First-principles data

| Compound | Space group | System | expt. | Functional | Remark | Result |
|---|---|---|---|---|---|---|
| Pb6S5Se | C2/m | ε_biax = -0.75% in the (010) plane | - | DFT-PBE | doubtful | electron effective mass m* 0.15 mₑ |
| BiAlO3 | R3 | - | - | SevenNet-0 (machine-learned potential) | - | V/N 12.4 Å^3/atom |
| Ga3InN4 | R-3m | at 20 GPa | - | PET-OMat-S (machine-learned potential) | - | V/N 9.7 Å^3/atom |
| ScGaN2 | R-3m | +1% biaxial strain in the (0001) plane | - | DFT-PBE | - | wavenumber of the lowest-lying optical phonon at the Brillouin zone centre (negative if imaginary) 120.6 cm^-1; average ε∞ 9.199 |
| Ge3Si | P-6m2 | ε_[0001] = +1.5%, uniaxial | - | GFN1-xTB (tight binding) | without LO-TO splitting | maximum zone-center phonon frequency (no LO-TO splitting) 324 cm^-1 |
| AlGaIn2O6 | R3 | ε_biax = +3% in the (11-20) plane | - | revTPSS | - | calculated minimum direct band gap 1.964 eV |
| GaIn3SSe3 | P3m1 | - | - | r2SCAN+D3(BJ) | - | formation energy per atom -0.67 eV/atom |
| FeNi9Pt2 | P4/mmm | ε_biax = +3% in the (110) plane | - | DFT-PBE | - | net spin moment 0.78 μB/atom |
| O4SiSn | P2 | - | - | AM05 | doubtful | hole effective mass (harmonic mean over directions) 5.284 mₑ |
| As2STe2 | Cm | - | - | r2SCAN+D3(BJ) | - | crystal density 5.395 g/cm^3; mean nearest-neighbour (NN) spacing 2.517 Å; a 13.94 Å; lattice parameter b 3.874 Å; c 10.01 Å; interaxial angle β in the conventional cell 95.62 deg |
| CdMgSSe | P3m1 | - | - | DFT-PBE | - | a 4.214 Å; c 13.69 Å; crystal density 3.907 g/cm^3; mean nearest-neighbour (NN) spacing 2.563 Å; minimum distance from Cd to its nearest neighbors 2.564 Å; first-shell Cd bond distance (max.) 2.634 Å |
| CdMg2O6Zn3 | P3m1 | ε_biax = +1% in the (11-20) plane | - | DFT-PBE | - | strain perpendicular to the (11-20) plane -0.776 % |
| GeO4Sn3 | Cm | - | - | DFT (LDA) | doubtful: the cell's symmetry or starting geometry may have kept it from a lower structure | V/N 16.0 Å^3/atom |
| 2H-AlP | - | - | AlP (F-43m): refractive index 3.027; AlP (cubic, F-43m): electronic permittivity 7.6 | DFT-PBEsol | - | wavenumber of the lowest-lying optical phonon at the Brillouin zone centre (negative if imaginary) 98.93 cm^-1; average ε∞ 8.390; directionally averaged long-wavelength refractive index 2.897; birefringence (ne − no) 0.065 |
| HfTi2W8Zr | P3m1 | ε_biax = +1.2% in the (0001) plane | - | DFT-PBE | - | average DOS within approximately ±0.4 eV of the Fermi level 0.583 states/eV per atom; strain energy 5.833 meV/atom; mean in-plane stress σ∥ (positive = tensile) 4.242 GPa |
| BaTi3O6 | P4/mmm | - | - | RPBE | - | average DOS within approximately ±0.2 eV of the Fermi level 0.344 states/eV per atom; spin polarisation near the Fermi level 56.59 %; maximum atom-resolved spin moment 1.544 μB |
| Ca2HfO6Sn | Amm2 | - | - | RPBE | doubtful: it includes the strain energy of another functional's geometry | formation energy per atom -2.55 eV/atom |
| double perovskite LiSr2ReO6 | Fm-3m | +2% uniaxial strain along [111] | - | DFT-r2SCAN | doubtful | hole effective mass (harmonic mean over directions) 1.646 mₑ |
| alpha-Al2O3 | R-3c | ε_biax = -2.4% in the (0001) plane | - | GLLB-SC | - | hole effective mass (harmonic mean over directions) 1.379 mₑ |
| orthorhombic LaO4Ta | - | - | volume 13.72 Å³/atom (diffraction) | MACE-MPA-0 (machine-learned potential) | - | V/N 14.1 Å^3/atom |
| MgP2Si | Pna21 | - | MgP2Si (I-42d): volume 20.65 Å³/atom (diffraction) | r2SCAN+D4 | - | V/N 20.7 Å^3/atom |
| Cl2Ni | - | 2D sheet | - | rVV10 | - | electron affinity (EA) 5.65 eV |
| Ag3Fe3Sb2 | P4mm | - | - | DFT-PBE | doubtful: it includes the strain energy of another functional's geometry | formation energy per atom 0.16 eV/atom |
| NbWAl10 | R-3 | +1% uniaxial strain along [0001] | - | PET-OMat-S (machine-learned potential) | - | V/N 15.9 Å^3/atom |
| Nb2W3C2N3 | Pm | +3% biaxial strain in the (010) plane | - | DFT (LDA) | doubtful | strain energy 45.37 meV/atom |
| AgH8Li2N4Na | C2 | ε_[001] = +2.4%, uniaxial | - | DFT-PBEsol | - | first-shell N bond distance (max.) 1.040 Å; mean transverse normal strain -0.781 % |
| BaCoF7Ga | C2 | - | - | DFT-r2SCAN | - | net spin moment 0.00 μB/atom |
| BP | R3m | - | BP (F-43m): shear modulus 157 GPa (polycrystal, derived from nanoindentation modulus and X-ray bulk modulus), Young's modulus 362 GPa (polycrystal, nanoindentation) | rev-vdW-DF2 | - | Hill-averaged shear modulus GH 47.70 GPa; Hill-averaged Young's modulus 116.2 GPa; stiffness matrix element C11 405.2 GPa; stiffness matrix element C12 108.4 GPa; stiffness matrix element C13 -0.74 GPa |
| Co4NbTi | F-43m | +3.6% equibiaxial strain in (111), other strain components zero | - | DFT-PBEsol | doubtful | strain energy 46.55 meV/atom |
| Au2CdGeNi2 | P-6m2 | - | - | PET-OMat-S (machine-learned potential) | without LO-TO splitting | maximum zone-center phonon frequency (no LO-TO splitting) 226 cm^-1 |
| C4GeSi5 | P3m1 | at 4 GPa | - | DFT-PBEsol | - | V/N 11.9 Å^3/atom |
| Cd3O5Zn2 | R-3m | at the lattice parameters of Mg3Zn2O5 | Cd0.6Zn0.4O (alloy, Fm-3m): optical gap 3.0 eV (film, Transmission and reflection) | DFT-PBE | - | calculated bandgap energy 0.39 eV |